r2SCAN gives hexagonal Ge1 Pt6 Si2 [No. 174] a volume of 14.9 Å³ per atom.

optB88-vdW gives trigonal S1 Se1 Zr1 [No. 156] a volume of 24.4 Å³ per atom.

PBEsol gives orthorhombic Co1 K1 O3 Y1 [No. 44] a volume of 12.7 Å³ per atom.

PBE gives Na3TaNb2O9 [P-3m1] (at 10 GPa) a volume of 12.0 Å³ per atom.

WC gives orthorhombic Mo1 Si4 Ti2 Zr1 [No. 47] a volume of 15.2 Å³ per atom.

vdW-DF2 predicts that rorisite (CaFCl) has a volume of 18.4 Å³ per atom. Measurements on it find a volume of 17.23 Å³/atom (diffraction).

GFN1-xTB (tight binding) gives wurtzite gallium arsenide a volume of 24.1 Å³ per atom. In the lab, GaAs (F-43m) shows a volume of 22.59 Å³/atom (diffraction).

PBE+D3 predicts that rhombohedral C1 Ge1 Pb2 [No. 160] has a volume of 22.0 Å³ per atom.

PET-OMat-S (machine-learned potential) gives hexagonal tin antimonide (SnSb) [No. 191] (pressurized to 6 GPa) a volume of 26.2 Å³ per atom. As measured, SnSb (Fm-3m) at ambient pressure has a volume of 28.79 Å³/atom (diffraction).

PBEsol predicts that rhombohedral Al1 As1 Cl1 Cu1 [No. 160] ((0001)-plane biaxial strain: +1.2%) has a volume of 21.6 Å³ per atom.

PBEsol predicts that SnSi2Ge3 [Imm2] (-3% uniaxial strain along [010]) has a volume of 23.1 Å³ per atom.

PBE gives RuPtS4 [Cmmm] (at 9 GPa) a volume of 17.2 Å³ per atom.

PBEsol gives tetragonal Cd1 S2 Zn1 [No. 115] (ε_[110] = +2%, uniaxial) a volume of 21.7 Å³ per atom.

PBE predicts that hexagonal Hf1 N2 Zr1 [No. 187] has a volume of 11.9 Å³ per atom.

PBE+D3(BJ) gives Cd2HgZnS4 [P3m1] (+0.8% biaxial strain in the (0001) plane) a volume of 24.3 Å³ per atom.

r2SCAN gives trigonal In1 O3 Sc1 [No. 156] a volume of 11.8 Å³ per atom.

PBE predicts that tetragonal Hf1 O8 Ti1 Zr2 [No. 111] (ε_[001] = -1.5%, uniaxial) has a volume of 11.0 Å³ per atom.

PBE predicts that monoclinic Mn1 O4 V1 [No. 14] ((010)-plane biaxial strain: +1.6%) has a volume of 10.0 Å³ per atom.

PET-MAD-S 1.6 (machine-learned potential) predicts that cubic Mg4 N4 Ti1 [No. 215] has a volume of 12.3 Å³ per atom.

LDA gives α-iron a volume of 10.5 Å³ per atom. Measurements on it find a volume of 11.64 Å³/atom (10 K, diffraction).

PBE predicts that monoclinic Re1 W3 [No. 10] has a volume of 15.8 Å³ per atom.

r2SCAN gives HgZn7SeTe7 [Pm] a volume of 28.6 Å³ per atom.

revPBE predicts that cubic Ru1 Si2 [No. 225] has a volume of 15.7 Å³ per atom.

PBEsol gives orthorhombic Fe1 Mn1 Ni2 [No. 47] ((001)-plane biaxial strain: -1.2%) a volume of 10.6 Å³ per atom.